Computed values

- ordered Mg$_{0.5}$Zn$_{0.5}$Te (I-42d): r2SCAN+rVV10 shear modulus of elasticity 18 GPa, Young's modulus (Y) 47 GPa
- silicon diiodide (10-10) surface (P6$_3$/m): r2SCAN+rVV10 surface energy 0.05 J m⁻²
- Mo$_4$Cr$_4$Re$_4$Si$_{23}$ (401) surface (C2), ISPIN = 1: r2SCAN meta-GGA surface energy 2.06 J m⁻²
- Ba$_3$Sc$_2$O$_6$ (R-3c): NEVPT2 E(⁴T_2) of Cr³⁺ 2.31 eV, Cr³⁺ ⁴T1(F) band energy 3.34 eV
- ZnInAsTe (Pmn21): r2SCAN+rVV10 hydrogenic donor binding energy 5.2 meV, effective Bohr radius of a hydrogenic donor 108.5 Å, static relative permittivity ε$_r$ screening a point charge 12.7
- Pt$_2$SbTe$_3$ (001) surface (P-1), slab: large: r2SCAN meta-GGA ΔE_C* (r2SCAN) 4.97 eV, CH$_3$ adsorption energy (r2SCAN) 0.65 eV, r²SCAN adsorption energy difference ΔE_C − ΔE_CH$_3$ 4.32 eV
- NaGdSi$_2$N$_4$ (I-4): r2SCAN meta-GGA shear modulus of elasticity 83 GPa, Young's modulus (Y) 210 GPa
- V$_2$W$_4$B$_2$C$_5$ (10-16) surface (P-6m2): r2SCAN meta-GGA surface energy 3.34 J m⁻²
- Fe2MnSi (P42/mmc): r2SCAN meta-GGA E$_f$ -0.15 eV per atom
- SrAgTiTaO$_6$ (02-21) surface (R3): r2SCAN meta-GGA surface energy 1.09 J m⁻²
- Cs$_6$Pb$_5$InBr$_{18}$ (P1): r2SCAN+rVV10 total magnetic moment per atom 0.00 Bohr magnetons per atom
- gadolinium sesquioxide (R-3m): a learned potential, on slabs that it relaxed and DFT didn't mean surface energy γ of the equilibrium morphology (slabs relaxed by ML force field, not by DFT) 0.93 J m⁻², area fraction of the dominant facet family in the Wulff shape (MLIP-relaxed slabs, no DFT relaxation) 55 %, Wulff shape flatness (MLIP-relaxed slabs, no DFT relaxation) 2.43, elongation of the Wulff construction from slabs optimized with a machine learning interatomic potential but not with DFT 1, sphericity of the equilibrium crystal shape from slabs relaxed with a machine-learning potential rather than DFT 0.80
- FeGaAl (I4mm): r2SCAN meta-GGA bulk modulus B$_0$ 123 GPa
- N-Nb2O5 (C2/m): HSE06 hybrid DFT mean atomic volume 14.0 Å^3/atom [measured: Nb2O5 (C2/c): volume = 11.91 Å³/atom (diffraction)]
- Ba$_2$AcZr$_3$AsO$_8$ (P4/nmm): r2SCAN meta-GGA E$_f$ -3.32 eV per atom
- KCr$_2$Te$_4$ (P2$_1$/m): r2SCAN+rVV10 calculated energy gap 0.00 eV
- CaLaYO4 (Pnma), (001) surface: r2SCAN meta-GGA surface energy 1.08 J m⁻²
- KCuIn2S4 (I-42m): r2SCAN+rVV10 shear modulus of elasticity 9.1 GPa, Young's modulus (Y) 25.8 GPa
- Cu$_4$Ga$_3$IrTe$_8$ (110) surface (P-4), slab: large: r2SCAN meta-GGA ΔE_H* (r2SCAN) -0.61 eV, ΔE_S* (r2SCAN) -0.65 eV, difference in adsorption energies (H minus S) at the r²SCAN level 0.03 eV
- KAu$_2$Sn$_2$ (I4/mmm): r2SCAN+rVV10 mass density 8.55 g/cm3, decomposition energy (negative if stable) 41 meV atom⁻¹, cohesive energy (E$_{coh}$) 3.36 eV per atom, D(E$_F$) 0.44 per eV per atom
- SrCu$_3$O$_4$ (131) surface (Cmmm): r2SCAN meta-GGA surface energy 0.96 J m⁻²
- Hf3Al3C (Fd-3m): r2SCAN meta-GGA bulk modulus B$_0$ 144 GPa
- Hf$_5$Pd$_3$ (P6$_3$/mcm): r2SCAN meta-GGA mean atomic volume 19.3 Å^3/atom
- rhombohedral B$_{13}$C$_2$: r2SCAN meta-GGA mean atomic volume 7.4 Å^3/atom
- Zr3TiO (Pm-3m): r2SCAN meta-GGA E$_f$ -1.16 eV per atom
- celestine (SrSO4) (Pnma): HSE06 hybrid DFT total magnetic moment per atom 0.00 Bohr magnetons per atom
- MnP-type ruthenium monophosphide (011) surface: r2SCAN meta-GGA r2SCAN molecular adsorption energy of H$_2$ -0.23 eV
- PbTiO$_4$ (Pca2$_1$): r2SCAN+rVV10 bulk modulus B$_0$ 169 GPa
- CaSmAlGeO6 (Pc): r2SCAN meta-GGA shear modulus of elasticity 117 GPa, Young's modulus (Y) 295 GPa
- La$_2$ZnO$_4$ (P4$_2$/ncm): r2SCAN meta-GGA mean atomic volume 14.1 Å^3/atom
- BiMo2O7(O3) (P21/m): r2SCAN+rVV10 mass density 5.10 g/cm3, decomposition energy (negative if stable) 133 meV atom⁻¹, cohesive energy (E$_{coh}$) 4.76 eV per atom
- SrZrN$_2$ (P6$_3$/mmc): r2SCAN meta-GGA mass density 5.93 g/cm3, decomposition energy (negative if stable) -87 meV atom⁻¹, cohesive energy (E$_{coh}$) 5.83 eV per atom